Computed values

Compound, Symmetry, Case, Theory, Remark, Result, experiment
GaB₅N₃P₃, P6̄m2, at 1.5 GPa, HSE06@PBE, -, calculated Eg (direct) 0.929 eV, -
magnesium oxide (MgO), Fm3̄m, -, PET-MAD-S 1.6 (machine-learned potential), -, "speed of sound (longitudinal, polycrystalline) 9.785 km/s; transverse elastic wave velocity in the polycrystal 6.164 km/s; Debye temperature derived from elastic moduli 961.2 K", "longitudinal speed of sound 9.696 km/s (rock salt, 293 K, Hill average of single-crystal constants, resonance), transverse speed of sound 5.968 km/s (polycrystal, 99.95% dense, 295 K, ultrasonic interferometry), Debye temperature 950 K (cubic, single crystal)"
ReSSe, P6₃mc, -, TPSS, doubtful: it includes the strain energy of another functional's geometry, ΔHf -0.15 eV per atom, -
HfGeO₄, P4̄m2, at 20 GPa, AM05, -, cell volume per atom 9.5 Å³ per atom, HfGeO4 (I41/a) at ambient pressure: volume 10.34 Å³/atom (diffraction)
TlLi2CuS2, P-6m2, -, PET-OMAD-S (machine-learned potential), -, ΔHf -0.30 eV per atom, -
titanium aluminum oxide (TiAl₃O₆), R3, -, MACE-MPA-0 (machine-learned potential), without LO-TO splitting, highest phonon wavenumber at q = 0 (without LO–TO splitting) 688 cm⁻¹, -
2H delafossite InCuO₂, -, ε_biax = -0.8% in the (112̄0) plane, GGA-PBE, -, a 3.347 angstrom; unit-cell edge length c 11.59 angstrom; D_calc 6.166 g/cm3; mean NN distance 1.931 angstrom; d_min(O–first shell) 1.842 angstrom; longest center-to-vertex distance in the O coordination polyhedron 1.842 angstrom, -
MoSeTe, P6̄m2, "(0001)-plane biaxial strain: +2%, cell clamped out of plane", PET-OMat-S+D3(BJ) (machine-learned potential), -, ΔE vs. the undeformed cell 9.911 meV/atom; mean in-plane normal stress in the tension-positive convention 3.537 GPa, -
TiMoCoAl, F-43m, -, GGA-PBE, -, density of states within about 0.2 eV of the Fermi energy 1.083 states/eV per atom; mean magnitude of the group velocity on the Fermi surface 2.428 10⁵ m/s; spin polarization near EF -10.86 %; largest atomic spin magnetic moment 1.378 μB; unscreened plasma energy averaged over polarisation directions 3.961 eV; ρ × λ (directional average) 9.551 10⁻¹⁶ Ω m², -
Co₂PtPd intermetallic, Pmmm, ε_biax = -1.5% in the (001) plane, GGA-PBEsol, -, density of states within about 0.2 eV of the Fermi energy 1.157 states/eV per atom; mean magnitude of the group velocity on the Fermi surface 3.117 10⁵ m/s; spin polarization near EF -67.10 %; largest atomic spin magnetic moment 1.809 μB; mean in-plane normal stress in the tension-positive convention -7.259 GPa, -
hafnium platinum silicide (HfPtSi), F4̄3m, -, r2SCAN meta-GGA, -, minimum optical phonon frequency ω_min at the Γ point (imaginary modes negative) 183.5 cm⁻¹; ε∞ (isotropic average) 14.03; n∞ (orientational average) 3.746; ne − no 0.000, -
B2SbAs, Pm, -, r2SCAN meta-GGA, -, D_calc 5.691 g/cm3; mean NN distance 2.119 angstrom; a 6.166 angstrom; b-axis length 3.557 angstrom; unit-cell edge length c 8.714 angstrom; β (conventional cell) 90.02 degrees, -
MnSiO3, R3c, at 2.5 GPa, GGA-PBEsol, -, cell volume per atom 8.6 Å³ per atom, MnSiO3 (P-1) at ambient pressure: volume 11.60 Å³/atom (diffraction)
HgAl3, P-6m2, -, r2SCAN meta-GGA, -, cell volume per atom 17.9 Å³ per atom, -
barium strontium ruthenium oxide (BaSrRu₂O₆), Imm2, -, GGA-PBE, -, ΔHf -1.76 eV per atom, -
YAlN2, Pm, on the lattice of ScAlN2, GGA-PBE, doubtful: the gap is so narrow that the bands may be inverted, CBM effective mass 0.24 m_0, -
vanadium tin sulfide (VSnS₄), Cmmm, -, GGA-PBE, -, net spin moment 0.18 μ_B/atom, -
ruthenium cobalt platinum silicide (RuCoPtSi₆), Imm2, -, SevenNet-l3i5 (machine-learned potential), -, ΔHf -0.47 eV per atom, -
RbScRu2O6, I-42m, -, GGA-PBEsol, -, a 5.529 angstrom; unit-cell edge length c 7.500 angstrom; D_calc 6.209 g/cm3; mean NN distance 2.044 angstrom, -
CaCu5-type Ni₅La, -, at 4 GPa, SevenNet-l3i5 (machine-learned potential), -, cell volume per atom 13.9 Å³ per atom, Ni5La (P6/mmm) at ambient pressure: volume 14.42 Å³/atom (diffraction)
AlInPSb, R3m, "(0001)-plane biaxial strain: +2%, cell clamped out of plane", DFT-LDA, -, minimum optical phonon frequency ω_min at the Γ point (imaginary modes negative) 53.83 cm⁻¹, -
4H-SiC, P63mc, "-4.5% biaxial strain in the (0001) plane, other dimensions held", HSE06@PBE, -, calculated Eg (direct) 4.221 eV, "unstrained SiC (cubic, F-43m): smallest direct gap 6.0 eV (300 K)"
SrNi₂Ag₆In₃ intermetallic, P6/mmm, -, GGA-PBE, -, cell volume per atom 21.2 Å³ per atom, -
BaKI₂Br, P4/mmm, -, GGA-PBEsol, -, ΔHf -1.79 eV per atom, -
GeSiO₄, P1, ordered P1 structure with 50% unlike-atom pairs, GGA-PBE, "doubtful: the cells may differ in a second way, such as a distortion that only some of them made, so their differences needn't come from the stated change", cell volume per atom 16.2 Å³ per atom, -
defect chalcopyrite Ga₂HgS₄, I4̄, -, PBE+D3(BJ), -, calculated bandgap 1.67 eV, "band gap 2.84 eV (single crystal, photoelectric measurements)"
Ge₃CoP₃, P2₁, -, GGA-PBE, -, largest atomic spin magnetic moment 0.000 μB, -
SnGe₃S₂Se₂, Pm, ε_biax = +2.4% in the (001) plane, rVV10, -, a 4.570 angstrom; b-axis length 4.014 angstrom; unit-cell edge length c 11.06 angstrom; D_calc 4.572 g/cm3; mean NN distance 2.542 angstrom; d_min(Sn–first shell) 2.707 angstrom, -
zirconium titanium oxide (ZrTi₃O₈), C222, ε_biax = -1.5% in the (010) plane, HSE06 hybrid DFT, -, calculated Eg (direct) 3.847 eV, -
Mg₂GeSiO₆, R3, -, mBJ, -, CBM effective mass 0.49 m_0, -
zirconium tin oxide (Zr₅Sn₃O), P6₃/mcm, "[0001], [11̄00] shear strain component = +4.5%", r2SCAN meta-GGA, -, mean NN distance 2.657 angstrom; d_min(Sn–first shell) 2.905 angstrom; longest center-to-vertex distance in the Sn coordination polyhedron 3.762 angstrom, -
beta-Si₃N₄, P6₃/m, P63/m before relaxation, GGA-PBE, doubtful, ΔHf -1.10 eV per atom, "formation enthalpy -828 kJ/mol, or -1.226 eV/atom (powder, 298.15 K, fluorine combustion calorimetry)"